First-principles data

formula & symmetry & experiment & method & result \\
\hline
B19′ NiTi & - & volume = 13.70 Å³/atom (diffraction) & DFT-HSE06 & V/N 13 Å^3/atom \\
PbTe2 & I4/mcm & - & DFT-HSE06 & V/N 33 Å^3/atom \\
BeHg₃Te₄ & #121 & - & DFT-PBEsol & softest optical mode frequency at q = 0 (negative if unstable) 24.50 cm^-1 \\
HfZrCTe & #187 & - & PET-OMAD-S (machine-learned potential) & elastic stiffness c44 109.6 GPa; Poisson's ratio (Hill) 0.230; longitudinal sound speed in the polycrystalline material 5.215 km/s; speed of sound (shear waves, polycrystal) 3.088 km/s; Debye temperature from elastic constants 393.0 K \\